Calculated properties

Pt3ZrS5Te3 (P3m1); DFT-r2SCAN; D(E) averaged from about 0.4 eV below to about 0.4 eV above E_F: 0.244 states/eV per atom
Sn3ZnO4 (Pm); DFT-r2SCAN (remark: doubtful); mean NN distance: 2.043 Å; c: 8.363 Å
In2GaAlO6 (P-6m2), at 10 GPa; PET-OMAD-S (machine-learned potential); cell volume per atom: 10.7 Å3/atom
Mo4AlGeC2 (P-6m2); DFT-r2SCAN; lattice parameter a: 3.072 Å; c: 12.99 Å; calculated density: 7.936 g/cm3; mean NN distance: 2.272 Å
Ti6AlIn2N3 (C2/m); SG4; D(E) averaged from about 0.4 eV below to about 0.4 eV above E_F: 0.528 states/eV per atom; E_mix (ref. Ti2InN and Ti2AlN, both R-3m): 3.510 meV atom⁻¹
LaY3In4O12 (Pm); DFT-HSE06; hole eff. mass (directional harmonic avg.): 1.049 m0; E_mix (ref. LaInO3 and YInO3, both Pnma): 6.192 meV atom⁻¹
Ag4Zn2Si2Se3S5 (P1), +3% uniaxial strain along [100]; DFT-r2SCAN; energy difference ΔE with respect to the unstrained lattice: 5.049 meV atom⁻¹; uniaxial stress σ (positive in tension): 2.473 GPa
MgCd2Se3 (Cmc21), -1% biaxial strain in the (001) plane; DFT-HSE06; lattice parameter a: 12.78 Å; unit-cell edge length b: 7.378 Å; c: 7.068 Å; calculated density: 4.845 g/cm3; mean NN distance: 2.592 Å; shortest bond length from Cd to its first coordination sphere: 2.647 Å
Cd4Zn2Se5Te (P3m1), at 1 GPa; DFT-PBEsol; wavenumber of the lowest-lying optical phonon at the Brillouin zone centre (negative if imaginary): 20.67 1/cm
TiSi6C7 (R3m); DFT-HSE06; theoretical bandgap: 1.57 eV
perovskite KMgF3 (Pm-3m), +3.38% shear strain between [001] and [110]; DFT (LDA); energy difference ΔE with respect to the unstrained lattice: 2.113 meV atom⁻¹; shearing stress: 1.658 GPa
Ta2AlC MAX phase, (11-20) plane strained biaxially by -2%; DFT-HSE06; wavenumber of the lowest-lying optical phonon at the Brillouin zone centre (negative if imaginary): 70.45 1/cm
CsRbLi4BiSb (Pmm2), at 2 GPa; GW (G₀W₀@HSE06); theoretical E_g^dir: 1.768 eV
NiGaO3 (P63/mmc), +0.5% biaxial strain in the (11-20) plane; DFT-PBEsol; D(E) averaged from about 0.2 eV below to about 0.2 eV above E_F: 0.256 states/eV per atom; near-E_F spin polarization: 99.29 %; maximum site-projected spin moment: 0.768 Bohr magnetons; energy difference ΔE with respect to the unstrained lattice: 0.320 meV atom⁻¹; average in-plane stress (σ_xx + σ_yy)/2 (tensile > 0): 1.000 GPa
CaTiIr (P4/nmm); PET-OMat-S (machine-learned potential); elastic stiffness constant C44: 22.80 GPa; Poisson's ratio (Hill): 0.339; aggregate compressional wave velocity V_P: 3.612 km/s; polycrystalline shear wave velocity: 1.781 km/s; Debye temperature from elastic wave velocities: 211.1 K
YAgSSe (P21); PET-MAD-S 1.6 (machine-learned potential); wavenumber of the lowest-lying optical phonon at the Brillouin zone centre (negative if imaginary): 33.66 1/cm
Au3Ga3SSe5 (Cm); BEEF-vdW (remark: doubtful: it includes the strain energy of another functional's geometry); heat of formation: -0.24 eV/atom
CaAl3Ge (Cm); PET-OMat-S (machine-learned potential) (remark: doubtful); cell volume per atom: 20.7 Å3/atom
TiMo2CN2 (P3m1); DFT-HSE06; Debye temperature from elastic wave velocities: 842.9 K
LiIn2SbTe2 (I-4m2), (110) plane strained biaxially by +0.75%; DFT-PBEsol; energy difference ΔE with respect to the unstrained lattice: 0.416 meV atom⁻¹; average in-plane stress (σ_xx + σ_yy)/2 (tensile > 0): 0.266 GPa
cubic BaFeO3 (Pm-3m); r2SCAN-L; cell volume per atom: 12.1 Å3/atom [expt.: BaFeO3 (R3m): volume 13.08 Å³/atom (293 K, diffraction)]
FePd2Cu (P4/mmm), uniaxial [001] strain of +1.5%; MACE-MPA-0 (machine-learned potential) (remark: without LO-TO splitting); maximum zone-center phonon frequency (no LO-TO splitting): 220 1/cm
Sr2Y (R-3m); DFT-r2SCAN; calculated density: 3.182 g/cm3; mean NN distance: 3.938 Å; lattice parameter a: 3.975 Å; c: 30.22 Å; mean distance d_avg of the 12 nearest atoms from the Y site: 3.957 Å
Pd3Ir3GeSi2 (P-6); SevenNet-0 (machine-learned potential); wavenumber of the lowest-lying optical phonon at the Brillouin zone centre (negative if imaginary): 54.79 1/cm